* orthorhombic FePtPd<sub>6</sub> [Cmcm, no. 63]: PET-OMat-S (machine-learned potential) arithmetic mean of the Voigt and Reuss shear moduli 54.59 GPa, Young's modulus (Voigt–Reuss–Hill average) 143.8 GPa, isotropic Poisson ratio (VRH) 0.317, polycrystalline longitudinal elastic wave velocity v<sub>l</sub> 4.070 km s⁻¹, speed of sound (shear waves, polycrystal) 2.105 km s⁻¹, elastic Debye temperature θ<sub>D</sub> 284.6 K
* cubic yttrium oxide [Ia-3, no. 206]: r²SCAN+D3(BJ) arithmetic mean of the Voigt and Reuss shear moduli 66.32 GPa, Young's modulus (Voigt–Reuss–Hill average) 173.6 GPa, elastic constant C<sub>11</sub> 225.0 GPa, elastic constant C<sub>12</sub> 115.0 GPa, elastic constant C<sub>44</sub> 75.16 GPa [measured: shear modulus 67 GPa, Young's modulus 180 GPa (ceramic, 298 K, extrapolated to zero porosity), C11 224 GPa (cubic), C12 101 GPa (cubic, single crystal, 298 K), C44 74.6 GPa (single crystal, 295 K, Brillouin spectroscopy)]
* hexagonal Sc<sub>2</sub>InGaO<sub>6</sub> [P-6m2, no. 187]: MACE-MPA-0+D3(BJ) (machine-learned potential) arithmetic mean of the Voigt and Reuss shear moduli 62.81 GPa, Young's modulus (Voigt–Reuss–Hill average) 167.5 GPa, elastic constant C<sub>11</sub> 254.2 GPa, elastic constant C<sub>12</sub> 160.7 GPa, elastic constant C<sub>13</sub> 114.1 GPa, elastic constant C<sub>33</sub> 230.6 GPa
* hexagonal Ni<sub>6</sub>AlSn<sub>2</sub> [P-62m, no. 189]: MACE-MPA-0 (machine-learned potential) arithmetic mean of the Voigt and Reuss shear moduli 45.55 GPa, Young's modulus (Voigt–Reuss–Hill average) 123.9 GPa, elastic constant C<sub>11</sub> 224.9 GPa, elastic constant C<sub>12</sub> 137.1 GPa, elastic constant C<sub>13</sub> 115.5 GPa, elastic constant C<sub>33</sub> 168.4 GPa
* Cd3SSeTe [P3m1, no. 156]: SevenNet-0 (machine-learned potential) arithmetic mean of the Voigt and Reuss shear moduli 11.58 GPa, Young's modulus (Voigt–Reuss–Hill average) 31.72 GPa, elastic constant C<sub>11</sub> 57.43 GPa, elastic constant C<sub>12</sub> 31.53 GPa, elastic constant C<sub>13</sub> 30.33 GPa, elastic constant C<sub>33</sub> 65.42 GPa
* trigonal AlGaBi<sub>2</sub> [P3m1, no. 156]: PET-OMat-S (machine-learned potential) arithmetic mean of the Voigt and Reuss shear moduli 19.70 GPa, Young's modulus (Voigt–Reuss–Hill average) 49.94 GPa, elastic constant C<sub>11</sub> 63.57 GPa, elastic constant C<sub>12</sub> 24.48 GPa, elastic constant C<sub>13</sub> 17.62 GPa, elastic constant C<sub>33</sub> 75.25 GPa
* trigonal InGaSb<sub>2</sub> [P3m1, no. 156]: GGA-PBE arithmetic mean of the Voigt and Reuss shear moduli 22.10 GPa, Young's modulus (Voigt–Reuss–Hill average) 55.83 GPa, elastic constant C<sub>11</sub> 70.29 GPa, elastic constant C<sub>12</sub> 26.54 GPa, elastic constant C<sub>13</sub> 19.10 GPa, elastic constant C<sub>33</sub> 84.16 GPa
* GaAl2Sb3 [I-4m2]: GGA-PBEsol arithmetic mean of the Voigt and Reuss shear moduli 29.53 GPa, Young's modulus (Voigt–Reuss–Hill average) 74.75 GPa, elastic constant C<sub>11</sub> 97.90 GPa, elastic constant C<sub>12</sub> 22.14 GPa, elastic constant C<sub>13</sub> 39.43 GPa
* CrVAs2 [P-3m1]: PET-OMat-S (machine-learned potential) arithmetic mean of the Voigt and Reuss shear moduli 57.71 GPa, Young's modulus (Voigt–Reuss–Hill average) 137.6 GPa, elastic constant C<sub>11</sub> 105.6 GPa, elastic constant C<sub>12</sub> 21.22 GPa, elastic constant C<sub>13</sub> 105.1 GPa, elastic constant C<sub>33</sub> 249.7 GPa
* cubic SrPbTi<sub>2</sub>O<sub>6</sub> [Fm-3m, no. 225]: SevenNet-l3i5 (machine-learned potential) arithmetic mean of the Voigt and Reuss shear moduli 93.06 GPa, Young's modulus (Voigt–Reuss–Hill average) 235.4 GPa, elastic constant C<sub>11</sub> 291.7 GPa, elastic constant C<sub>12</sub> 104.6 GPa, elastic constant C<sub>44</sub> 92.73 GPa, isotropic Poisson ratio (VRH) 0.265
* tetragonal TlAg<sub>2</sub>PS<sub>4</sub> [I-42m, no. 121]: PET-OMat-S (machine-learned potential) arithmetic mean of the Voigt and Reuss shear moduli 9.06 GPa, Young's modulus (Voigt–Reuss–Hill average) 25.12 GPa, elastic constant C<sub>11</sub> 63.06 GPa, elastic constant C<sub>12</sub> 45.38 GPa, elastic constant C<sub>13</sub> 32.13 GPa, elastic constant C<sub>33</sub> 31.85 GPa
* monoclinic Ni<sub>4</sub>AgCuSb<sub>2</sub> [Pm, no. 6]: PET-OMat-S (machine-learned potential) arithmetic mean of the Voigt and Reuss shear moduli 30.58 GPa, Young's modulus (Voigt–Reuss–Hill average) 84.59 GPa
* tetragonal BaSrIrO<sub>4</sub> [I4mm, no. 107]: MACE-MPA-0 (machine-learned potential) arithmetic mean of the Voigt and Reuss shear moduli 46.95 GPa, Young's modulus (Voigt–Reuss–Hill average) 123.8 GPa, elastic constant C<sub>11</sub> 171.0 GPa, elastic constant C<sub>12</sub> 83.42 GPa, elastic constant C<sub>13</sub> 75.24 GPa, elastic constant C<sub>33</sub> 212.2 GPa
* NaI [Fm-3m]: r²SCAN arithmetic mean of the Voigt and Reuss shear moduli 10.11 GPa, Young's modulus (Voigt–Reuss–Hill average) 25.36 GPa, elastic constant C<sub>11</sub> 35.80 GPa, elastic constant C<sub>12</sub> 7.83 GPa, elastic constant C<sub>44</sub> 8.12 GPa [measured: shear modulus 8.4 GPa, Young's modulus 22 GPa, C11 30.2 GPa (rocksalt), C12 9 GPa (cubic, single crystal, 298 K), C44 7.37 GPa (single crystal, 293 K, ultrasonic)]
* W2VN3 [Pmn21]: PET-OMat-S (machine-learned potential) arithmetic mean of the Voigt and Reuss shear moduli 182.4 GPa, Young's modulus (Voigt–Reuss–Hill average) 467.3 GPa
* tetragonal niobium arsenide [I4<sub>1</sub>md, no. 109]: PET-MAD-S 1.6 (machine-learned potential) arithmetic mean of the Voigt and Reuss shear moduli 85.87 GPa, Young's modulus (Voigt–Reuss–Hill average) 217.4 GPa, elastic constant C<sub>11</sub> 257.3 GPa, elastic constant C<sub>12</sub> 134.3 GPa, elastic constant C<sub>13</sub> 107.5 GPa, elastic constant C<sub>33</sub> 198.2 GPa
* wurtzite lanthanum nitride [P6<sub>3</sub>mc, no. 186]: MACE-MPA-0 (machine-learned potential) (remark: doubtful: it relaxed to a cell whose proportions differ from the given one's by over 8%) arithmetic mean of the Voigt and Reuss shear moduli 36.55 GPa, Young's modulus (Voigt–Reuss–Hill average) 96.48 GPa, elastic constant C<sub>11</sub> 135.9 GPa, elastic constant C<sub>12</sub> 91.40 GPa, elastic constant C<sub>13</sub> 57.03 GPa, elastic constant C<sub>33</sub> 127.5 GPa
* cubic NaIn<sub>3</sub> [Pm-3m, no. 221]: GGA-PBEsol arithmetic mean of the Voigt and Reuss shear moduli 14.51 GPa, Young's modulus (Voigt–Reuss–Hill average) 38.39 GPa, elastic constant C<sub>11</sub> 52.51 GPa, elastic constant C<sub>12</sub> 27.86 GPa, elastic constant C<sub>44</sub> 16.19 GPa, isotropic Poisson ratio (VRH) 0.323
* trigonal LuSc<sub>2</sub>N<sub>3</sub> [P-3m1, no. 164]: PET-OMat-S (machine-learned potential) arithmetic mean of the Voigt and Reuss shear moduli 142.9 GPa, Young's modulus (Voigt–Reuss–Hill average) 341.1 GPa, elastic constant C<sub>11</sub> 376.7 GPa, elastic constant C<sub>12</sub> 94.24 GPa, elastic constant C<sub>13</sub> 85.45 GPa, elastic constant C<sub>33</sub> 386.4 GPa
* trigonal Ag<sub>2</sub>GaAlO<sub>4</sub> [P-3m1, no. 164]: MACE-MPA-0 (machine-learned potential) arithmetic mean of the Voigt and Reuss shear moduli 61.74 GPa, Young's modulus (Voigt–Reuss–Hill average) 162.6 GPa, elastic constant C<sub>11</sub> 241.5 GPa, elastic constant C<sub>12</sub> 86.51 GPa, elastic constant C<sub>13</sub> 67.09 GPa, elastic constant C<sub>33</sub> 439.3 GPa
* trigonal HfTiS<sub>4</sub> [P-3m1, no. 164]: optB88-vdW arithmetic mean of the Voigt and Reuss shear moduli 28.36 GPa, Young's modulus (Voigt–Reuss–Hill average) 69.54 GPa, elastic constant C<sub>11</sub> 147.2 GPa, elastic constant C<sub>12</sub> 29.75 GPa, elastic constant C<sub>13</sub> 11.56 GPa
* tetragonal RuCo<sub>2</sub>PdSi<sub>8</sub> [P4/mmm, no. 123]: MACE-MPA-0 (machine-learned potential) arithmetic mean of the Voigt and Reuss shear moduli 40.74 GPa, Young's modulus (Voigt–Reuss–Hill average) 113.0 GPa, elastic constant C<sub>11</sub> 210.2 GPa, elastic constant C<sub>12</sub> 131.9 GPa, elastic constant C<sub>13</sub> 152.9 GPa, elastic constant C<sub>33</sub> 198.4 GPa
* trigonal In<sub>6</sub>As<sub>5</sub>Sb [P3m1, no. 156]: GGA-PBEsol (remark: doubtful) arithmetic mean of the Voigt and Reuss shear moduli 17.18 GPa, Young's modulus (Voigt–Reuss–Hill average) 46.48 GPa, elastic constant C<sub>11</sub> 76.22 GPa, elastic constant C<sub>12</sub> 50.87 GPa, elastic constant C<sub>13</sub> 30.30 GPa, elastic constant C<sub>33</sub> 99.23 GPa
* TaVC2 [P4/mmm]: SevenNet-0 (machine-learned potential) arithmetic mean of the Voigt and Reuss shear moduli 106.0 GPa, Young's modulus (Voigt–Reuss–Hill average) 287.0 GPa, elastic constant C<sub>11</sub> 454.9 GPa, elastic constant C<sub>12</sub> 308.2 GPa, elastic constant C<sub>13</sub> 166.3 GPa, elastic constant C<sub>33</sub> 783.6 GPa